DFT results

With r2SCAN, we obtain for PrFeCo$_{4}$ (P-6m2, no. 187) a volume of 14.7 Å³ per atom. Calculations on 3R-TaS$_{2}$ with r²SCAN+rVV10 yield a plasma frequency along a of 2.79 eV, a plasma frequency along b of 2.79 eV, a plasma frequency along c of 0.51 eV and a highest plasma frequency of any direction of 2.79 eV. With r2SCAN, we obtain for Cu$_{2}$HfSe$_{3}$ (C2/m, no. 12) a density of 7.18 g/cm³, an energy above competing phases of 0 meV/atom and a cohesive energy of 4.48 eV/atom. Calculations on the (111) surface of ZrSi2O6 (C2/c) with r2SCAN yield an ionization energy of 6.82 eV. Calculations on Ba$_{2}$ScAs$_{2}$ (Ibam, no. 72) with r2SCAN yield a formation energy of -1.31 eV per atom. Calculations on Ca$_{7}$Pd$_{2}$Au$_{2}$ (Imm2, no. 44) with linear response in r²SCAN yield an electron-phonon coupling λ of 0.19. With r²SCAN+U, we obtain for BaCo2(PO4)2·H2O (C2) a volume of 11.8 Å³ per atom. As measured, BaAu2O4 (I41/a) has a volume of 15.14 Å³/atom (diffraction). With HSE06, we obtain for BaAu$_{2}$O$_{4}$ (I4$_{1}$/a, no. 88) a volume of 15.3 Å³ per atom. With B3LYP, of the electrons alone, at long wavelengths, we obtain for BaZnO$_{2}$ (P3$_{1}$21, no. 152) a birefringence of 0.005 and a refractive index of 1.894. With Boltzmann equation in r²SCAN, with K's mass set to 200, we obtain for K$_{2}$ZnS$_{2}$ (Ibam, no. 72) (temperature: 300, mass of: K, mass: 200.0) a mean lattice thermal conductivity at 300 K by the Boltzmann equation in r2SCAN, with one element's mass changed of 1.34 W/(m K), a lattice thermal conductivity in its best direction at 300 K by the Boltzmann equation in r2SCAN, with one element's mass changed of 1.85 W/(m K), a lattice thermal conductivity in its worst direction at 300 K by the Boltzmann equation in r2SCAN, with one element's mass changed of 0.97 W/(m K), a ratio of the best direction's lattice thermal conductivity to the worst's at 300 K by the Boltzmann equation in r2SCAN, with one element's mass changed of 1.92, a mean lattice thermal conductivity with one isotope of each element at 300 K by the Boltzmann equation in r2SCAN, with one element's mass changed of 1.36 W/(m K) and a mean width of the phonons, as a share of their frequency, at 300 K by the Boltzmann equation in r2SCAN, with one element's mass changed of 3.63 %. Experiment gives NaSbS2 (alloy, Fm-3m) a smallest direct gap of 2.0 eV (film, optical absorption). Experiment gives NaSbS2 (β, NaCl type, high-temperature modification, Fm-3m) a density of 3.54 g/cm³ (directly measured, not X-ray density). Calculations on NaSbS$_{2}$ (C2/c, no. 15) with HSE06+D3 yield a calculated least direct gap of 1.19 eV, a density of 3.90 g/cm³ and an energy above competing phases of -61 meV/atom. With r²SCAN+rVV10, we obtain for CaSn$_{2}$As$_{2}$ (R-3m, no. 166) a volume of 25.9 Å³ per atom.